Simulation summary

Calculations on Y8Si5C (I-4) with HSE yield an atomic volume of 23.2 A^3/atom.
In experiments on unstrained YSi2 (P6/mmm), the volume is 17.71 Å³/atom (diffraction). Calculations on ThSi2-type yttrium disilicide (biaxial ε∥ = +3%, (110) plane) with r²SCAN+SOC yield an atomic volume of 20.0 A^3/atom.
With PET-OMAD-S (machine-learned potential), we obtain for Ga4AlN5 (gallium aluminum nitride) (I-4) an elastic stiffness coefficient c44 of 143.8 GPa, a Poisson's ratio νH in the Hill approximation of 0.264, a Vickers hardness (empirical model) of 15.48 GPa, an aggregate compressional wave velocity VP of 7.570 km/s, a polycrystalline transverse sound velocity of 4.289 km/s and a Debye temperature ΘD from the average sound velocity of 634.6 K.
Calculations on Y2AgHgGa4Al2 (C222) with HSE12 yield a calculated bandgap of 0.00 eV.
Calculations on intermetallic RuSn2 (I4/mcm) with r²SCAN yield a D(E) averaged from about 0.4 eV below to about 0.4 eV above EF of 0.623 states/eV per atom, a direction-averaged Drude plasma frequency of 5.525 eV, a bare in-plane plasma frequency ωp,ab of 5.900 eV, a Drude plasma energy ħω_p along the c axis of 4.686 eV, a ρ0λ averaged over transport directions of 10.98 10⁻¹⁶ Ω m² and a basal-plane ρλ of 10.01 10⁻¹⁶ Ω m².
Measurements on Bi2Se2Te (R-3m) at ambient pressure find a volume of 29.43 Å³/atom (diffraction). Calculations on skippenite (Bi2Se2Te) (R-3m) (at 3 GPa) with GFN1-xTB (tight binding) yield an atomic volume of 25.9 A^3/atom.
Calculations on In4AlP4As (I-4m2) with r²SCAN+rVV10 yield a calculated bandgap of 1.21 eV.
With OFR2, we obtain for intermetallic MgAg4Sn (F-43m) (constrained to the MgCu4Sn lattice) a D(E) averaged from about 0.2 eV below to about 0.2 eV above EF of 0.126 states/eV per atom.
With GGA-PBEsol, we obtain for intermetallic Ba2AgCu (R3m) (biaxial ε∥ = -3%, (11-20) plane) a D(E) averaged from about 0.2 eV below to about 0.2 eV above EF of 0.668 states/eV per atom, an average vF of 3.764 10⁵ m/s, an energy relative to the unstrained structure of 6.822 meV/atom and an average in-plane stress (tensile positive) of -1.021 GPa.
With MACE-MPA-0 (machine-learned potential), we obtain for strontium scandate (Fd-3m) a heat of formation of -3.46 eV per atom.
Calculations on Hf2GaC (P63/mmc) with rev-vdW-DF2 yield a heat of formation of -0.83 eV per atom.
Calculations on InGaSTe2 (Cc) (-0.5% biaxial strain in the (001) plane) with GGA-PBEsol (remark: doubtful) yield an ε(0) of 13.5.
With SevenNet-0 (machine-learned potential), we obtain for Y5SbP4 (Immm) (remark: without LO-TO splitting) an ω_max(Γ) of 294 cm⁻¹.
Calculations on PtSiGe (Pmn21) with r²SCAN yield a D(E) averaged from about 0.2 eV below to about 0.2 eV above EF of 0.343 states/eV per atom.
With WC, we obtain for Mg2YSi2 (P4/mmm) (-1.6% biaxial strain in the (001) plane) a D(E) averaged from about 0.2 eV below to about 0.2 eV above EF of 0.383 states/eV per atom, an energy relative to the unstrained structure of 5.334 meV/atom and an average in-plane stress (tensile positive) of -2.522 GPa.
Calculations on Li2InGaS4 (lithium indium gallium sulfide) (I-4) with optB88-vdW (remark: without LO-TO splitting) yield an ω_max(Γ) of 405 cm⁻¹.
Calculations on intermetallic LaNiAl (P4/nmm) with optB88-vdW yield a heat of formation of -0.52 eV per atom.
With WC, we obtain for Y2GaSb4 (P-4m2) an atomic volume of 26.1 A^3/atom.
Calculations on intermetallic Lu2ZrRh (P4/mmm) with PBEsol+DMFT yield a largest lasting magnetic moment of any d shell in the paramagnetic regime of 0.073 μ_B, a largest instantaneous d-shell magnetic moment of 1.185 μ_B and a quasiparticle mass renormalisation of 1.023.
With PET-MAD-S 1.6 (machine-learned potential), we obtain for SrZnSi2N4 (I-4) a lowest zone-center optical phonon frequency (negative if imaginary) of 139.4 cm⁻¹.
Calculations on ScAuSi (scandium gold silicide) (F-43m) with MACE-MPA-0 (machine-learned potential) yield a heat of formation of -0.63 eV per atom.
Calculations on Cd2Si2P3Sb (C2) with r²SCAN+rVV10 yield a calculated min. direct gap of 1.072 eV.
Calculations on CdGe2ZnO4 (Pm) with SCAN+rVV10 yield a calculated bandgap of 1.61 eV.
With GGA-PBEsol, we obtain for RbSe3Br (R3m) a lowest zone-center optical phonon frequency (negative if imaginary) of -38.76 cm⁻¹.